Within PBEsol, the platinum silicide Pt3Si2 [Cmcm] is found to have a bulk modulus B0 of 222 GPa.
Pb2Sb2O4BrCl [Amm2] ([001] axis strained uniaxially by +0.8%) was studied in r²SCAN, where its static dielectric constant κ equals 28.
Within r²SCAN, the cesium sodium cadmium oxide CsNaCdO2 [C2/m] (remark: without LO-TO splitting) is found to have a highest optical phonon frequency at Γ of 466 cm-1.
the tantalum niobium nitride Ta2NbN3 [P-62c] was studied in r2SCAN-L, where its electronic density of states near the Fermi level (within about 0.4 eV) equals 0.110 states/eV per atom.
Within HSE06, the sodium aluminum oxide NaAlO2 [I-42d] is found to have a calculated minimum direct band gap of 6.011 eV.
BaHfAs2O8 [C2/m] (8 GPa) was studied in TASK, where its calculated minimum direct band gap equals 5.780 eV.
Within r²SCAN, B5N3PAs [Imm2] (4 GPa) is found to have a calculated minimum direct band gap of 0.657 eV.
the rubidium indium selenide RbInSe [Cmcm] ([010] axis strained uniaxially by -1%) was studied in r²SCAN, where its volume equals 34 Å3/atom.
Within HSE06, Au ([111] axis strained uniaxially by +1.5%) is found to have a volume of 18 Å3/atom. Experiment gives unstrained Au (Fm-3m) a volume of 16.96 Å³/atom (diffraction).
Within LDA, Ca2Mg4Te3S3 [C2/m] is found to have a heat of formation of -1.4 eV per atom.
Within TASK, the lutetium copper oxide Lu3CuO6 [P-1] (uniaxially strained by +3% along [100], zero transverse strain) is found to have a calculated minimum direct band gap of 1.294 eV.
Within PBEsol, the titanium niobium ruthenium nitride TiNb2Ru2N5 [P3m1] is found to have a volume of 10 Å3/atom.
SnPbGe3Si3 [Pm] (+2% biaxial strain in the (001) plane) was studied in r²SCAN (remark: without LO-TO splitting), where its highest optical phonon frequency at Γ equals 378 cm-1.
Ca2IrSi [Amm2] was studied in PBEsol, where its bulk modulus B0 equals 56 GPa.
the scandium indium gallium oxide Sc2InGaO6 [P-3m1] ([0001] axis strained uniaxially by -1%) was studied in r²SCAN, where its volume equals 12 Å3/atom.
V3C2N [Immm] (+1.5% (001) biaxial strain) was studied in HSE06, where its electronic density of states near the Fermi level (within about 0.2 eV) equals 0.431 states/eV per atom.
the Cu-Au-Sn compound Cu3Au2Sn [C2/m] ((010) in-plane biaxial strain of -3%, no out-of-plane cell relaxation) was studied in PBEsol (remark: without LO-TO splitting), where its highest optical phonon frequency at Γ equals 222 cm-1.
the cesium telluride Cs2Te5 [C2/m] was studied in LDA (remark: without LO-TO splitting), where its highest optical phonon frequency at Γ equals 144 cm-1.
Within r²SCAN, KAgNaIrH6 [F-43m] is found to have a volumetric mass density of 5.480 g/cm^3, a mean distance to the closest neighbouring atom of 1.922 Å, a unit-cell parameter a of 7.642 Å, a mean K–neighbor distance (12 nearest neighbors) of 2.713 Å and a mean Ag–neighbor distance (12 nearest neighbors) of 2.713 Å.
chalcopyrite LiInTe2 [I-42d] was studied in PET-OMAD-S (machine-learned potential), where its heat of formation equals -0.6 eV per atom.
the Rh-Zn-Ga compound Rh3ZnGa2 [P4/mmm] was studied in r²SCAN, where its electronic density of states near the Fermi level (within about 0.4 eV) equals 0.223 states/eV per atom.
MgHg3S2Se2 [Fmm2] was studied in PET-OMat-S (machine-learned potential), where its heat of formation equals -0.4 eV per atom.
Within r²SCAN, MgB2GeN4 [I-42m] ([100] axis strained uniaxially by -2.4%) is found to have a calculated E_gap of 3.5 eV.
Within r2SCAN+D3(BJ), Hg3Al3Sb3SO2 [Cm] is found to have a heat of formation of -0.5 eV per atom.
AlBr2I [P6_3/mmc] was studied in PBEsol, where its electronic density of states near the Fermi level (within about 0.2 eV) equals 0.732 states/eV per atom.
the molybdenum silicide MoSi [Pm-3m] was studied in PBEsol, where its volume equals 14 Å3/atom.
LiZrPdGa [F-43m] was studied in RPA@r2SCAN, where its heat of formation equals -0.7 eV per atom.
Within HSE12, the Ca-Mg-Ga compound CaMgGa3 [I-4m2] (cell parameters taken from CaZnGa3) is found to have a min. optical phonon freq. at Γ (imag. as negative) of 99.05 cm-1.
Within AM05, hcp Ti ([0001] axis strained uniaxially by +2%) is found to have a volume of 17 Å3/atom. As measured, unstrained Ti (P63/mmc) has a volume of 17.66 Å³/atom (diffraction).
L12 FePt3 (+0.8% (001) biaxial strain) was studied in PBEsol (remark: not the ground state; without LO-TO splitting), where its highest optical phonon frequency at Γ equals 193 cm-1.
Within AM05, VNbC2 [R-3m] is found to have a heat of formation of -0.5 eV per atom.
Within MACE-MPA-0 (machine-learned potential), Ga2Al3PSb4 [R3m] (+1.5% shear strain between [0001] and [11-20]) (remark: without LO-TO splitting) is found to have a highest optical phonon frequency at Γ of 386 cm-1.